1. NiSi3Y (Cmmm, orthorhombic): r2SCAN+D3 enthalpy of formation -0.74 eV/atom
2. Au2Y (I4/mmm, tetragonal): vdW-DF2 enthalpy of formation -0.98 eV/atom; vs experiment: formation enthalpy = -253.8 kJ/mol (high-temperature direct synthesis calorimetry)
3. marcasite-type RuAs2 (Pnnm): vdW-DF2 enthalpy of formation -0.20 eV/atom
4. full-Heusler GeMnRu2: GGA-PBEsol enthalpy of formation -0.23 eV/atom
5. GaY (Cmcm, orthorhombic): r²SCAN enthalpy of formation -0.77 eV/atom; vs experiment: formation enthalpy = -140 kJ/mol (powder, high-temperature direct synthesis calorimetry)
6. rutile chromium(IV) oxide: GGA-PBE enthalpy of formation -1.90 eV/atom; vs experiment: formation enthalpy = -610 kJ/mol (298 K)
7. orthorhombic potassium cyanide (Pmmn, orthorhombic): r2SCANh enthalpy of formation -0.37 eV/atom; vs experiment: KCN (Fm-3m): formation enthalpy = -113 kJ/mol (298 K)
8. Heusler Mn2VAl (Fm-3m): PBE+D3 enthalpy of formation -0.34 eV/atom